Computed values

We ran r2SCAN on zircon-type ScVO4 [I41/amd] and found that its volume is 11.7 Å³/atom. In experiments on it, the volume is 11.79 Å³/atom (296 K, diffraction).